Ga7P6Sb (R3m), neutral Sb-on-Ga antisite (site 4 of 7), 42-atom cell, from the pure elements by optB86b-vdW (remark: doubtful: it includes the strain energy of another functional's geometry) => ΔE_f 2.87 eV
intermetallic YIrSn (001) (Pnma, no. 62), 8.0 Å thick film by DFT (PBEsol) => surface formation energy 1.49 J/m2
stannite SnCdCu₂S₄ (I-42m, no. 121) by HSE06 hybrid DFT (remark: doubtful) => calculated largest gap near E_F 1.111 eV; vs measured: band gap = 1.38 eV
In3Ga3Se8 (R-3m), neutral Ga-on-Se antisite (next to 1 Ga and 3 In), 28-atom cell by DFT (PBEsol) => DOS near E_F (about ±0.4 eV) 0.256 states/eV per atom